Q: What does PBEsol give for Eu3O2S (P-3m1, No. 164)?
A: The lattice constant a is 3.668 Å, the c is 9.102 Å, the crystal density is 8.141 g/cm^3 and the average nearest-neighbour interatomic distance is 2.568 Å.

Q: What does PET-OMAD-S (machine-learned potential) give for K2TlBiCl6 (Fm-3m) (remark: without LO-TO splitting)?
A: The top zone-centre optical mode is 263 cm-1.

Q: What does r2SCAN give for Rb2CdSe2O6 (R-3m, No. 166) (remark: doubtful: it includes the strain energy of another functional's geometry)?
A: The formation energy per atom is -1.42 eV atom⁻¹.

Q: What does PBE give for FeIrNi2 (Fm-3m, No. 225) (remark: doubtful)?
A: The N(E) within ~0.2 eV of E_F is 1.457 states/eV per atom and the Fermi velocity averaged over the Fermi surface is 2.970 10⁵ m/s.

Task: estimate the PET-MAD-S 1.6 (machine-learned potential) result for BaSrMg4P4 (P-3m1).
Answer: formation energy per atom -1.15 eV atom⁻¹

Q: What does PBE give for AlBN2 (P3m1, No. 156) ((0001) biaxial strain, ε = -4.5%)?
A: The cell volume per atom is 7.8 A^3/atom.

Task: estimate the MACE-MPA-0 (machine-learned potential) result for In3AlO6 (Cm, No. 8) (remark: without LO-TO splitting).
Answer: top zone-centre optical mode 671 cm-1

Task: estimate the PET-MAD-S 1.6 (machine-learned potential) result for Ag2Se (Pn-3m).
Answer: elastic constant C11 38.33 GPa, elastic constant C12 40.90 GPa and elastic constant C44 -3.05 GPa

Task: estimate the PBEsol result for SrCaFe2O6 (P4/mmm, No. 123) (remark: doubtful).
Answer: N(E) within ~0.2 eV of E_F 0.216 states/eV per atom and spin polarization around the Fermi energy -30.12 %

Task: estimate the PBEsol result for KNbS3 (R3m, No. 160).
Answer: calculated bandgap 0.44 eV

Q: What does r2SCAN give for ZrMoN2 (P-6m2, No. 187) ((0001) biaxial strain, ε = +0.5%)?
A: The lowest ω_opt(Γ) (< 0 if imaginary) is 110.5 cm-1.

Q: What does PET-OMat-S (machine-learned potential) give for Ir2Cu (I4/mcm)?
A: The lowest ω_opt(Γ) (< 0 if imaginary) is 60.20 cm-1.

Q: What does MACE-MPA-0 (machine-learned potential) give for TaSi (P6_3/mmc, No. 194) (under 3 GPa)?
A: The cell volume per atom is 20.4 A^3/atom.

Q: What does LDA give for a two-dimensional crystal of MoS2?
A: The ionization potential is 6.10 eV.

Q: What does PBEsol give for CoIrNi2Si8 (R-3m, No. 166) (uniaxial strain ε = -2% along [0001])?
A: The N(E) within ~0.4 eV of E_F is 0.210 states/eV per atom, the elastic strain energy is 4.376 meV per atom and the stress along the uniaxial loading direction (positive for tension) is -5.433 GPa.

As measured, Ni2In3 (P-3m1) has a = 4.387, c = 5.295 Å (diffraction).
Q: What does PBEsol give for Ni2In3 (P-3m1)?
A: The lattice constant a is 4.351 Å, the c is 5.287 Å, the crystal density is 8.847 g/cm^3, the average nearest-neighbour interatomic distance is 2.618 Å, the d_min(Ni–first shell) is 2.617 Å and the longest Ni–neighbour distance in the first coordination sphere is 2.922 Å.

Task: estimate the LDA result for CdZnS2 (P-4m2) (+2% uniaxial strain along [110]).
Answer: CBM effective mass 0.14 m₀

Q: What does r2SCAN give for rocksalt CdTe (Fm-3m, No. 225)?
A: The N(E) within ~0.2 eV of E_F is 0.339 states/eV per atom and the Fermi velocity averaged over the Fermi surface is 5.103 10⁵ m/s.

Task: estimate the r2SCAN result for SnSiO4 (Pmmm, No. 47) (under 5 GPa).
Answer: lattice constant a 2.936 Å, b 6.299 Å, c 6.413 Å, crystal density 5.903 g/cm^3 and average nearest-neighbour interatomic distance 1.861 Å

Task: estimate the r²SCAN+rVV10 result for Sn3GeSe4 (Pm, No. 6) ((001) biaxial strain, ε = -0.5%).
Answer: lattice constant a 4.552 Å, b 4.023 Å, c 11.41 Å, crystal density 5.917 g/cm^3, average nearest-neighbour interatomic distance 2.681 Å and d_min(Sn–first shell) 2.733 Å

Q: What does WC give for SnBiSbSe4 (R3m, No. 160) (remark: doubtful: it includes the strain energy of another functional's geometry)?
A: The formation energy per atom is -0.16 eV atom⁻¹.

Task: estimate the PET-OMAD-S (machine-learned potential) result for NbAl2 (I4/mmm, No. 139) (under 3 GPa).
Answer: cell volume per atom 15.8 A^3/atom

Task: estimate the GW (G₀W₀@PBE) result for O1-NiO2.
Answer: calculated smallest direct gap 1.762 eV

Q: What does PBE give for Rb6TlAlO6 (Cm, No. 8)?
A: The CBM effective mass is 0.50 m₀.

As measured, CaZn2Ge2 (I4/mmm) has a volume of 19.23 Å³/atom (diffraction).
Q: What does PBEsol give for CaZn2Ge2 (P4/nmm, No. 129)?
A: The cell volume per atom is 18.8 A^3/atom.

Task: estimate the PET-OMAD-S (machine-learned potential) result for HfNb3Si4 (Pm, No. 6) (remark: without LO-TO splitting).
Answer: top zone-centre optical mode 428 cm-1

Q: What does MACE-MPA-0 (machine-learned potential) give for Co3Ni3Cd2C2 (P4mm)?
A: The lowest ω_opt(Γ) (< 0 if imaginary) is 83.50 cm-1.

Q: What does PBE give for HfMoCN (P3m1, No. 156)?
A: The N(E) within ~0.2 eV of E_F is 0.378 states/eV per atom and the Fermi velocity averaged over the Fermi surface is 3.448 10⁵ m/s.

Q: What does LDA give for zincblende GaN?
A: The relative energy vs. the wurtzite polymorph is 5.52 meV per atom.

Q: What does SevenNet-l3i5 (machine-learned potential) give for Ag4In (P-6m2, No. 187) ((0001) biaxial strain, ε = +2.4%)?
A: The elastic strain energy is 5.448 meV per atom and the half-trace of the in-plane stress tensor (compression negative) is 1.774 GPa.

In experiments on PtS2 (P-3m1), a = 3.543, c = 5.039 Å (diffraction) and the density is 7.85 g/cm³ (300 K).
Q: What does PBE+D3(BJ) give for PtS2 (P-3m1)?
A: The lattice constant a is 3.579 Å, the c is 4.668 Å, the crystal density is 8.312 g/cm^3, the average nearest-neighbour interatomic distance is 2.392 Å, the d_min(Pt–first shell) is 2.392 Å and the longest Pt–neighbour distance in the first coordination sphere is 2.392 Å.

Q: What does MACE-MPA-0 (machine-learned potential) give for Sr2RuSnO6 (P4/mmm)?
A: The cell volume per atom is 13.3 A^3/atom.